Simulation summary

Compound & Space group & Case & Theory & Remark & Cell volume per atom [Å³/atom] & experimental value \\
\hline
CdHgZn3Se5 & Imm2 & - & MACE-MPA-0+D3(BJ) (machine-learned potential) & - & 25.2 & - \\
wurtzite ZnSe & P63mc & -3% uniaxial strain along [11-20] & HSE & - & 22.9 & unstrained ZnSe (P63mc): volume = 22.39 Å³/atom (diffraction) \\
Ru2Ge & P-62m & - & SCAN+rVV10 & - & 14.0 & - \\
Nb2MoWSe8 & Pm & biaxial ε∥ = -2%, (001) plane & rev-vdW-DF2 & - & 20.5 & - \\
delafossite LaCuO2 & R-3m & - & r²SCAN & - & 18.1 & volume = 18.10 Å³/atom (diffraction) \\
Ti6CuGa2 & P-62m & - & GGA-PBEsol & - & 15.7 & - \\
ZnRhTe & F-43m & -2.4% biaxial strain in the (110) plane & PET-OMAD-S (machine-learned potential) & - & 18.7 & - \\
In3Ga4P6As & R3m & biaxial ε∥ = +3%, (0001) plane & r²SCAN & - & 24.0 & - \\
B1 strontium monoxide & - & - & PET-OMAD-S (machine-learned potential) & - & 16.8 & volume = 17.19 Å³/atom (298 K, diffraction) \\
C2H6Hg2O6S2 & C2/c & under an applied pressure of 1.5 GPa & r2SCAN+D3(BJ) & - & 11.6 & - \\
NbGe7C8 & P3m1 & - & PET-OMat-S (machine-learned potential) & - & 12.5 & - \\
NbMoSi2C4 & P3m1 & P3m1 order with 20% unlike pairs & r²SCAN & - & 11.9 & - \\
Pd3Ni3GeSi5 & P4mm & ε_[110] = -3.6%, uniaxial & r²SCAN & - & 12.8 & - \\
TaMo4Ni & P3m1 & - & SevenNet-0 (machine-learned potential) & doubtful: it relaxed to a cell whose proportions differ from the given one's by over 8% & 15.8 & - \\
rutile tin(IV) oxide & - & - & LAK & - & 12.2 & volume = 11.91 Å³/atom (diffraction) \\
KAg2AsO4 & I222 & - & rMS-RPBEl & - & 17.0 & KAg2AsO4 (I-42m): volume = 15.42 Å³/atom (293 K, diffraction) \\
Sc4As3P & Pm-3m & - & TM & - & 19.7 & - \\
ScSeF & C2/m & - & SevenNet-0+D3(BJ) (machine-learned potential) & - & 17.9 & - \\
Ag3PSe4 & Pmn21 & - & PET-MAD-S 1.6 (machine-learned potential) & - & 24.3 & - \\
PbZn4S3Se2 & I-4m2 & - & PET-MAD-S 1.6 (machine-learned potential) & - & 23.3 & - \\
dicobalt silicide & P63/mmc & - & SevenNet-0 (machine-learned potential) & - & 10.6 & Co2Si (Pnma): volume = 10.89 Å³/atom (diffraction) \\
magnesium metaphosphate & P-31m & - & vdW-DF2 & - & 9.2 & - \\
Ti10B5CSi4 & Pm & ε_[100] = -0.5%, uniaxial & GGA-PBEsol & - & 12.9 & - \\
SrCa3Ag4 & P3m1 & - & GGA-PBEsol & - & 30.7 & - \\